tetragonal CdAu2GeSe4 [#121] by r2SCAN -> lowest optical phonon at the zone centre (negative if imaginary) -32.18 cm⁻¹
CO2 [C2/c] by PBE -> calculated smallest direct gap 6.990 eV
tetragonal Zn2CdHgS4 (zinc cadmium mercury sulfide) [#111] by PET-OMat-S (machine-learned potential) -> lowest optical phonon at the zone centre (negative if imaginary) 42.09 cm⁻¹
tetragonal zirconia, ε_[110] = +3%, uniaxial by PBEsol (remark: doubtful) -> static dielectric constant 82.5 [experiment: unstrained ZrO2 (tetragonal, P42/nmc): static permittivity = 26 (ceramic, 298 K, at 100 kHz)]
rhombohedral CaCNSb [#160], P = 1 GPa by PBEsol -> volume 21.8 Å³ per atom
GaP (gallium phosphide), +2% biaxial strain in (110), no Poisson relaxation by PW91 (remark: without LO-TO splitting) -> highest zone-center phonon frequency 340 cm⁻¹ [experiment: unstrained GaP (zinc blende, F-43m): highest zone-centre phonon = 367 cm⁻¹ (Raman spectroscopy)]
Te3MoO12 [Pmm2] by PBEsol -> density 5.076 g/cm³, mean distance to the nearest neighbour 1.875 Å, lattice constant a 5.358 Å, lattice constant b 10.71 Å, lattice constant c 3.822 Å, mean distance from the Te site to its 5 nearest neighbours 1.903 Å
fluorite-type CoSi2 [Fm-3m], -1% biaxial strain in the (001) plane by PBEsol -> density of states within about 0.2 eV of the Fermi level 0.338 states/eV per atom, mean Fermi velocity 7.538 10⁵ m/s, energy relative to the unstrained cell 1.970 meV/atom, mean in-plane stress, positive in tension -2.343 GPa
tetragonal CrOsO6 (chromium osmium oxide) [#127], biaxial ε∥ = -1%, (001) plane by PET-OMat-S (machine-learned potential) -> volume 12.6 Å³ per atom
Na2TaNbO6 [R-3] by HSE06@PBE -> calculated smallest direct gap 4.244 eV
h-ScN [P63/mmc] by r2SCAN -> static dielectric constant 25.7 [experiment: ScN (Fm-3m): static permittivity = 29.5 (film, spectroscopic ellipsometry)]
MgAg2Cd [Fm-3m] by MACE-MPA-0 (machine-learned potential) -> shear modulus (Hill average) 16.36 GPa, Young's modulus (Hill average) 45.24 GPa, elastic constant C11 67.65 GPa, elastic constant C12 62.45 GPa, elastic constant C44 42.87 GPa, Poisson's ratio (Hill average) 0.383